Simulation summary

YTaN₂O (space group Pmc2₁, No. 26), (1 1 0) slab, 6.3 Å film; hybrid DFT (HSE06); computed smallest direct gap 3.295 eV [lab value: bulk YTaN2O (alloy, Pnma): band gap = 2.1 eV (diffuse reflectance)]
TaPd₃ intermetallic (space group P6₃/mmc, No. 194); hybrid DFT (HSE06); density of states within about 0.2 eV of the Fermi level 0.390 states/eV per atom
PbGe₂Br₆ (space group C2/m, No. 12), nanosheet, 1 layer; hybrid DFT (HSE06) (remark: doubtful: it includes the strain energy of another functional's geometry); formation energy -0.7 eV per atom
Mg4Ag3Sn (space group R-3m), (11-20) surface, 7.1 Å film; HSEsol (remark: doubtful: it includes the strain energy of another functional's geometry); surface energy 0.8 J/m²
calcium gold antimonide CaAuSb (space group P6₃mc, No. 186), (101̄0) slab, 16.1 Å film; hybrid DFT (HSE06) (remark: doubtful: it includes the strain energy of another functional's geometry); surface energy 0.8 J/m²
AlB2-type TiB2 (space group P6/mmm), Ga substituting for Ti, 1 in 8; hybrid DFT (HSE06) (remark: doubtful: it includes the strain energy of another functional's geometry); substitution energy 5.9 eV
HgZn2S3 (space group P3m1); Stillinger-Weber (force field); volume 21 Å³ per atom
Ca2CoTeO6 (space group P21/c), neutral O vacancy (site 3 of 3), 40-atom cell; DFT (r2SCAN); computed widest gap near the Fermi level 1.053 eV; computed gap between filled and empty levels 1.053 eV